Computed values

Within DFT-LDA, ZnSnSbBi (R3m) is found to have a calculated bandgap energy of 0.00 eV.

In3GaTe10 (Cm) was studied in revPBE0, where its calculated bandgap energy equals 1.95 eV.

PdIrGeSi (P4mm) was studied in r2SCAN meta-GGA, where its calculated bandgap energy equals 0.00 eV.

Ca2BiBr (R-3m) was studied in HISS+SOC, where its calculated bandgap energy equals 0.70 eV.

Within HSE06 hybrid DFT, SrMgNI (P-6m2) is found to have a calculated bandgap energy of 2.31 eV.

Within DFT-LDA, Ti3C2N (I4/mmm) is found to have a calculated bandgap energy of 0.00 eV.

Na2LiFe3O6 (C2/m) was studied in GGA-PBEsol, where its calculated bandgap energy equals 0.00 eV.

Measurements on unstrained Si3N4 (amorphous) find a band gap of 5.0 eV (298 K). Within DD-r2SCANH, β-Si3N4 (P63/m) (-2% uniaxial strain along [0001]) is found to have a calculated bandgap energy of 7.14 eV.

Within mBJ, BeH2 (I-42d) (uniaxial ε_[100] = -3.6%, ε_⊥ = 0) is found to have a calculated bandgap energy of 6.62 eV.

CsPbInCl6 (P312) (uniaxial ε_[11-20] = -2.4%, ε_⊥ = 0) was studied in r2SCAN meta-GGA, where its calculated bandgap energy equals 3.89 eV.

L12 VPd3 ((111)-plane biaxial strain: +2.4%, cell clamped out of plane) was studied in HSE06 hybrid DFT (remark: not the ground state), where its calculated bandgap energy equals 0.00 eV.

Experiment gives HfS2 (P-3m1) at ambient pressure a band gap of 2.02 eV (300 K, transmittance and thermoreflectance). 1T-HfS2 (P-3m1) (at 3 GPa) was studied in HSE06+D3(BJ), where its calculated bandgap energy equals 1.46 eV.

AgMgCuS2 (Pccm) (at a pressure of 1.5 GPa) was studied in GGA-PBEsol, where its calculated bandgap energy equals 1.34 eV.

Experimentally, unstrained BiCuOS0.5Se0.5 (alloy, P4/nmm) has a band gap of 0.89 eV (infrared diffuse reflectance). Within DSH, Cu2Bi2O2SSe (P4mm) (uniaxial strain ε = +1.2% along [001]) is found to have a calculated bandgap energy of 1.45 eV.

Mg2HgZn2Se5 (R3m) was studied in B1WC, where its calculated bandgap energy equals 1.44 eV.

Within r2SCAN meta-GGA, Al3GaPSb3 (Amm2) (remark: doubtful: the gap is so narrow that the bands may be crossed or inverted) is found to have a calculated bandgap energy of 0.09 eV.

KAlSbH (R3m) ((0001)-plane biaxial strain: +1%) was studied in M06-2X, where its calculated bandgap energy equals 4.07 eV.

Within CAM-B3LYP, Ag2ZnSnS4 (I-42m) ((001)-plane biaxial strain: +1.5%, cell clamped out of plane) is found to have a calculated bandgap energy of 4.02 eV.

Within DD-r2SCANH, RaMgPH (P3m1) (constrained to the RaMgAsH lattice) is found to have a calculated bandgap energy of 3.03 eV.

TlGaCl5F (P1) was studied in DD-RSH-CAM, where its calculated bandgap energy equals 3.06 eV.

CeNiAs (P63/mmc) was studied in HSE06 hybrid DFT, where its calculated bandgap energy equals 0.00 eV.

Within HSE06 hybrid DFT, Pb3Zn3Te5Se (Cm) is found to have a calculated bandgap energy of 1.02 eV.

KNa2Au3SbP (R3m) ((0001)-plane biaxial strain: +0.8%) was studied in DFT-LDA, where its calculated bandgap energy equals 0.24 eV.

When unstrained AlAs (cubic, F-43m) is measured, the band gap is 2.16 eV (indirect). Within HSE06 hybrid DFT, AlAs (P42/mnm) (uniaxial strain ε = -3.6% along [110]) is found to have a calculated bandgap energy of 1.85 eV.

YGaAl2 (P4/mmm) was studied in DFT-LDA, where its calculated bandgap energy equals 0.00 eV.

Within HISS, Hf4C3N (Pm-3m) is found to have a calculated bandgap energy of 0.00 eV.

Within HSE06 hybrid DFT, MgCdHg3S5 (R3m) is found to have a calculated bandgap energy of 1.13 eV.

Experimentally, unstrained HfO2 (phase not stated) has a band gap of 5.8 eV (approximate). t-HfO2 ((110)-plane biaxial strain: +1.5%) was studied in v2-sregTM, where its calculated bandgap energy equals 4.77 eV.

SrAgIn2 (R3m) was studied in r2SCAN+SOC, where its calculated bandgap energy equals 0.00 eV.

Pb3CdSnS5 (R3m) was studied in RS-DDH, where its calculated bandgap energy equals 0.64 eV.

HfBe2 (P6/mmm) was studied in GGA-PBEsol, where its calculated bandgap energy equals 0.00 eV.

Within HSE06 hybrid DFT, Y2S2Se (Immm) ([010]–[100] shear strain: +4.5%) is found to have a calculated bandgap energy of 2.72 eV.